Within SevenNet-l3i5 (machine-learned potential), Ba2ScTiO6 (Fm-3m) (remark: without LO-TO splitting) is found to have a maximum zone-center phonon frequency (no LO-TO splitting) of 699 cm^-1.
Within DFT (r2SCAN), Sr4ZrPb3O12 (P-1) (-0.8% biaxial strain in the (010) plane) (remark: without LO-TO splitting) is found to have a maximum zone-center phonon frequency (no LO-TO splitting) of 697 cm^-1.
Within DFT (PBEsol), ordered Mg<sub>0.4</sub>Cd<sub>0.6</sub>S<sub>0.4</sub>Se<sub>0.6</sub> (R3m, rhombohedral) (remark: without LO-TO splitting) is found to have a maximum zone-center phonon frequency (no LO-TO splitting) of 354 cm^-1.
Within DFT (r2SCAN), GaAl<sub>2</sub>As<sub>3</sub> (C222, orthorhombic) (remark: without LO-TO splitting) is found to have a maximum zone-center phonon frequency (no LO-TO splitting) of 386 cm^-1.
Within HISS, Ti3Te2Se (R32) (on the lattice of Zr3Te2Se) (remark: without LO-TO splitting) is found to have a maximum zone-center phonon frequency (no LO-TO splitting) of 222 cm^-1.
As measured, VS2 (P-3m1) has a highest zone-centre phonon of 390 cm⁻¹ (powder, 5 K, far-infrared absorption in a CsI pellet). Within rVV10, VS2 (R-3m) (remark: without LO-TO splitting) is found to have a maximum zone-center phonon frequency (no LO-TO splitting) of 402 cm^-1.
In experiments on unstrained HfO2 (P21/c), the highest zone-centre phonon is 773 cm⁻¹ (Raman scattering). baddeleyite-type HfO<sub>2</sub> ((010)-plane biaxial strain: +1%) was studied in DFT (PBEsol) (remark: without LO-TO splitting), where its maximum zone-center phonon frequency (no LO-TO splitting) equals 766 cm^-1.
MgSc<sub>2</sub>SiN<sub>4</sub> (I-42m, tetragonal) was studied in DFT (r2SCAN) (remark: without LO-TO splitting), where its maximum zone-center phonon frequency (no LO-TO splitting) equals 773 cm^-1.
PtCu<sub>2</sub> (C2/m, monoclinic) was studied in SevenNet-0 (machine-learned potential) (remark: without LO-TO splitting), where its maximum zone-center phonon frequency (no LO-TO splitting) equals 216 cm^-1.
Within r2SCAN+D3(BJ)-ATM, Ca4B2O6BrCl (P3m1) (remark: without LO-TO splitting) is found to have a maximum zone-center phonon frequency (no LO-TO splitting) of 1290 cm^-1.
ordered PbZnS<sub>0.5</sub>Te<sub>1.5</sub> (Pm, monoclinic) was studied in DFT (PBEsol) (remark: without LO-TO splitting), where its maximum zone-center phonon frequency (no LO-TO splitting) equals 260 cm^-1.
Within MACE-MPA-0 (machine-learned potential), HfGeO<sub>4</sub> (Cmmm, orthorhombic) ((001)-plane biaxial strain: +3%) (remark: without LO-TO splitting) is found to have a maximum zone-center phonon frequency (no LO-TO splitting) of 712 cm^-1.
Within DFT (r2SCAN), ordered CdIn<sub>1.5</sub>Al<sub>0.5</sub>O<sub>4</sub> (R-3m, rhombohedral) (remark: without LO-TO splitting) is found to have a maximum zone-center phonon frequency (no LO-TO splitting) of 634 cm^-1.
ordered Mg<sub>0.5</sub>Zn<sub>0.5</sub>KF<sub>3</sub> (Fm-3m, cubic) was studied in hybrid DFT (HSE06) (remark: without LO-TO splitting), where its maximum zone-center phonon frequency (no LO-TO splitting) equals 516 cm^-1.
LaPtSbO<sub>6</sub> (P312, trigonal) ((0001)-plane biaxial strain: -0.8%) was studied in DFT (PBEsol) (remark: without LO-TO splitting), where its maximum zone-center phonon frequency (no LO-TO splitting) equals 665 cm^-1.
CaP (P-62m) was studied in DFT (PBEsol) (remark: without LO-TO splitting), where its maximum zone-center phonon frequency (no LO-TO splitting) equals 429 cm^-1.